Computed values

tetragonal Fe6PtPd (P4/mmm, tetragonal) (shear strain of +3.6% between the [100] and [001] directions) was studied in PBEsol, where its net magnetization equals 2.07 μB per atom.
Within LDA, ilmenite-type GeMnO3 (R-3, rhombohedral) (remark: not the ground state) is found to have a net magnetization of 1.00 μB per atom.
orthorhombic MgFeAu (Amm2, orthorhombic) (at 5 gigapascals) was studied in r²SCAN, where its net magnetization equals 0.93 μB per atom.
Within PBEsol, CoNiAl (P3m1) is found to have a net magnetization of 0.40 μB per atom.
Measurements on Fe5B2P (I4/mcm) find a net moment of 1.07 μB/atom (with about 12% of the phosphorus replaced by boron, at 2 K, by magnetometry, on a single crystal). Within PBEsol, Fe5B2P (I4/mcm) (+4.5% biaxial strain in the (001) plane) is found to have a net magnetization of 1.06 μB per atom.
Within r²SCAN, VSe2 (P-3m1) (remark: not the ground state; doubtful) is found to have a net magnetization of 0.34 μB per atom.
Within PBEsol, rhombohedral Cd3Mn2Te5 (R-3m, rhombohedral) (alternating spin-up and spin-down (10-10) planes) is found to have a net magnetization of 0.00 μB per atom.
orthorhombic Ca4Mn5P5 (Amm2, orthorhombic) was studied in PBE, where its net magnetization equals 0.81 μB per atom.
Within PBEsol, PrNi2B2C (I4/mmm) (-1.2% biaxial strain in the (110) plane) (remark: doubtful: the cells may be in different spin or electronic states, so their differences needn't come from the stated change) is found to have a net magnetization of 0.35 μB per atom.
Within PBE, hexagonal Ba2MnS3 (P-6, hexagonal) is found to have a net magnetization of 0.83 μB per atom.
barium monoferrite (BaFe2S4) was studied in r²SCAN, where its net magnetization equals 0.00 μB per atom.
monoclinic Ti4CrMoN6 (C2/m, monoclinic) (uniaxially strained by +1.2% along [100]) was studied in PBEsol, where its net magnetization equals 0.19 μB per atom.